Computed values

Crystal & Space group & System & Functional & Result & lab value \\
\hline
copper & Fm-3m, No. 225 & uniaxially strained by +1.6% along [110] & EAM (force field) & V/N 11.9 A^3/atom & unstrained Cu (Fm-3m): volume 11.49 Å³/atom (180 K, diffraction) \\
ZrTaC2 & R-3m & - & WC & N(E_F) 0.290 states/eV per atom; average electron speed at the Fermi level 7.728 10⁵ m/s & - \\
TiCo6Ge4Si2 & P-6m2, No. 187 & - & vdW-DF-cx & mean density of states in a window of roughly ±0.4 eV centred on E_F 0.776 states/eV per atom & - \\
TaNbP2 & Pmm2, No. 25 & -1.5% (010) biaxial strain & PBEsol & mean density of states in a window of roughly ±0.2 eV centred on E_F 0.109 states/eV per atom; total energy per atom referenced to zero strain 7.608 meV/atom; avg. in-plane stress (+ = tension) -5.170 GPa & - \\